With HSE06 hybrid DFT, we obtain for a Cr-on-Zn substitution in stannite-type Cu2ZnSiTe4 (1 in 4) (remark: doubtful: the run may have ended in a false, metastable or unconverged electronic or spin state) a computed largest energy gap near the Fermi level of 0.561 eV and a computed E_gap (HOMO-LUMO) of 0.000 eV. When undoped Cu2ZnSiTe4 (tetragonal, I-42m) is measured, the band gap is 1.47 eV.
With r2SCAN meta-GGA, we obtain for Ba5P4 (space group Cmce) a computed largest energy gap near the Fermi level of 1.184 eV and a computed E_gap (HOMO-LUMO) of 1.184 eV.
With DSH, we obtain for a neutral native Sn interstitial in tetragonal Ba2 O6 Sn1 Zr1 (space group P4/mmm) (30-atom cell) a computed largest energy gap near the Fermi level of 4.129 eV and a computed E_gap (HOMO-LUMO) of 4.129 eV. Experimentally, undoped BaZr0.5Sn0.5O3 (alloy, Pm-3m) has a band gap of 4.2 eV (UV-vis diffuse reflectance at room temperature).
With DD-r2SCANH, we obtain for an I-on-Br substitution (5-fold site) in orthorhombic Br4 Li2 Mg1 (space group Cmmm) (3.12% I) a computed largest energy gap near the Fermi level of 7.160 eV and a computed E_gap (HOMO-LUMO) of 7.160 eV.
With HSE06 hybrid DFT, we obtain for a Lu-on-Mg substitution (site 2 of 2) in rhombohedral Bi1 Mg1 O3 (space group R3) (1 in 8) (remark: doubtful) a computed largest energy gap near the Fermi level of 1.674 eV.
With DFT-LDA, we obtain for a neutral O vacancy defect (next to 1 In, 1 Mo and 1 Sb) in orthorhombic In2 Mo1 O8 Sb1 (space group Cmmm) (24-atom cell) (remark: not the ground state; doubtful) a computed largest energy gap near the Fermi level of 0.380 eV.
Calculations on a Cd-on-Ga substitution in trigonal Ga1 In5 Se5 Te1 (space group P3m1) (1 in 4) with r2SCAN+rVV10 yield a computed largest energy gap near the Fermi level of 0.432 eV and a computed E_gap (HOMO-LUMO) of 0.000 eV.
Calculations on an As-on-S substitution (2-fold site) in stibnite Sb2S3 (space group Pnma) (1 in 24) with DD-r2SCANH yield a computed largest energy gap near the Fermi level of 0.947 eV, a computed E_gap (HOMO-LUMO) of 0.947 eV, a total spin magnetic moment of the cell of 1 μB and a largest on-site spin moment of 0.479 μB. Experiment gives undoped Sb2S3 (Pnma) a band gap of 1.62 eV.